Calculated properties

When Bi₂GaO₅ in C2/c, no. 15 is calculated with r²SCAN, the width of the clear window above the lowest plasmon is 0.87 eV, the width of the hyperbolic range of photon energy is 0.23 eV, the chroma C* is 2, the lightness L* is 45, the redness a* is -2 and the yellowness b* is 0.0.

When B-type Tm₂O₃ is calculated with r²SCAN, the volume is 12.9 Å³/atom. Experimentally, Tm2O3 (Ia-3) has a volume of 14.43 Å³/atom (diffraction).

When Mn₂Ti₃GeO₁₂ in Cmm2, no. 35 is calculated with r2SCAN+U, the volume is 9.9 Å³/atom.

We ran r2SCAN+rVV10 on Sb₂O₂ClF in Pc, no. 7 and found that its volume is 19.9 Å³/atom.

When LaYTi₂O₅S₂ in I4mm, no. 107 is calculated with r2SCANh, the magnetic moment is 0.00 μB/atom.

When Sc₂Mg₅N in R3̄m, no. 166 is calculated with r²SCAN, the bulk modulus is 55 GPa.

When Ge2SiAs3 in C2/m is calculated with r2SCAN+rVV10, the density is 4.71 g/cm³, the energy above competing phases is 7 meV/atom and the cohesive energy is 3.75 eV/atom.

When PdAl2Te4 in I4/m is calculated with HSE06+D3, the magnetic moment is 0.00 μB/atom.